Simulation summary

| Crystal | Symmetry | System | Functional | Theoretical band gap [eV] | lab value |
|---|---|---|---|---|---|
| V3Al | P4/mmm | - | optB88-vdW | 0.00 | V3Al (A15, Pm-3n): band gap = 0 eV (a metal, no gap) |
| ScCsSe2 | R-3m | - | HISS | 2.60 | - |
| β-O | R-3m | - | DD-RSH-CAM | 11.00 | - |
| La4PtZn2Pd | Pmm2 | on the lattice of La4PtNi2Pd | GGA-PBEsol | 0.00 | - |
| CsFeSb | P4/nmm | at 2 GPa | PBEsol+DMFT | 0.00 | - |
| C5H4N2O3S2 | P-1 | at 1 GPa | HSE12s | 2.94 | - |
| C8H8O2Te2 | P-1 | at 1.5 GPa | HISS+SOC | 0.00 | - |
| HfPd | Pmma | on the lattice of TiPd | HSE12s | 0.00 | - |
| Ti3Ru | Pm-3n | - | HSE | 0.00 | - |
| InS | P6_3/mmc | at 8 GPa | GLLB-SC | 2.08 | InS (orthorhombic, Pnnm) at ambient pressure: band gap = 2.07 eV (4.2 K) |
| ZrSi5C3Ge3 | P3m1 | - | r²SCAN | 0.00 | - |
| C4H4O2 | P2_1 | at 1.5 GPa | r²SCAN+D3(BJ) | 3.78 | - |
| ZnSiN2 | R3m | on the lattice of ZnGeN2 | HSE | 1.46 | - |
| Ba6MgLi | I4/mmm | - | HSE | 0.00 | - |
| CuSnO3 | R-3 | - | r²SCAN | 0.00 | - |
| Ga3Al2P4As | R3m | +1.5% biaxial strain in the (0001) plane, other dimensions held | HSE | 2.05 | - |
| Mo2Pd2GeSi | Pmc2_1 | - | r²SCAN | 0.00 | - |
| CdPbSeTe | P4/nmm | at 3 GPa | GGA-PBEsol | 0.00 | - |
| Rb2InBiBr6 | Fm-3m | on the lattice of Rb2InBiI6 | M06-2X | 4.55 | - |
| BaGe7P10 | P1 | on the lattice of BaSi7P10 | rev-vdW-DF2 | 0.49 | - |
| double perovskite Ba2MgMoO6 | - | - | r²SCAN | 2.48 | band gap = 2.7 eV (powder, diffuse reflectance) |
| Ba3NiO4 | R-3c | -0.5% biaxial strain in the (0001) plane | HSE | 3.40 | - |
| In2GaAlO6 | Cm | +1% biaxial strain in the (010) plane, other dimensions held | PBE0@PBE | 3.94 | - |
| Pb4Sb6S13 | P1 | at 0.5 GPa | LDA | 0.87 | - |
| 4H-ZnS | P63mc | -0.5% biaxial strain in the (11-20) plane | r²SCAN | 2.77 | unstrained ZnS (4H, P63mc): band gap = 3.85 eV |
| WIr2Ga | P4/mmm | - | HSE | 0.00 | - |
| CoSnO3 | R-3 | -3% uniaxial strain along [0001] | HSEsol | 2.49 | - |
| SrCaO2 | P-3m1 | P-3m1 order with 38% unlike pairs | r²SCAN | 3.58 | - |
| MgGaB4 | Immm | - | MS2 | 0.00 | - |
| Hg2BiSbO6 | R-3 | - | GW (G₀W₀@r²SCAN) | 2.31 | - |
| MoRh | P4/mmm | -2.4% biaxial strain in the (001) plane, other dimensions held | HSE | 0.00 | unstrained MoRh (phase not stated): band gap = 0 eV (a metal, no gap) |
| InCoI3 | C2/m | - | HSE | 2.23 | - |